crystal, symmetry, method, remark, calculated energy gap [eV], experiment
RbCaBiCl₆, #163, HSE06, -, 5.2, -
PdPt₅, #65, HSE06, -, 0.0, -
RaCrF₆, #12, HSE06, -, 3.1, -
C₁₂H₁₂ErNaO₁₂, #20, HSE06, 4f levels left out, 3.8, -
Zr₃O₃N₂, #36, GW (G0W0@r2SCAN), -, 4.4, -
PdAgAu, #12, HSE06, -, 0.0, -
LaTa₃O₉, #12, GW (G0W0@r2SCAN), -, 4.2, LaTa3O9 (perovskite): band gap 3.87 eV
Ca₂UF₈, #139, HSE06, -, 3.5, -
Y₅O₄(TeO₃)₂Br₃, #12, r2SCAN, -, 3.8, -
Sr3HgPtO6, R-3c, HSE06, -, 2.5, -
B2 Mg₀.₅Hg₀.₅, -, r2SCAN, -, 0.0, "band gap 0 eV (B2, CsCl type, a metal, no gap)"
Na₄Pu₃WN₈, #12, HSE06, -, 0.0, -
TiSn, Pnma, r2SCAN, -, 0.0, -
GeO₂ (germanium(IV) oxide), #119, HSE06, -, 5.7, "GeO2 (rutile, P42/mnm): band gap 4.68 eV (10 K, optical absorption)"
HgPdCl₆, #163, r2SCAN+rVV10, -, 1.3, -
AgHg(SO4)2, C2/m, HSE06, -, 1.7, -
monoclinic strontium aluminosilicate, #15, HSE06, -, 6.5, -
C18H14N4O2, P-1, HSE06, -, 3.4, -
ScNi₄In, #216, r2SCAN, -, 0.0, -
Tl₄US₄, #12, HSE06, -, 2.0, -
SrIn₂S₄ (strontium thioindate), #70, HSE06, -, 3.2, -
Li₂RaMg(PO₄)₂, #147, HSE06, -, 7.2, -
RbAcVS₄, #11, HSE06, -, 1.9, -
MgCd(AsO4)F, C2/c, r2SCAN, -, 3.3, -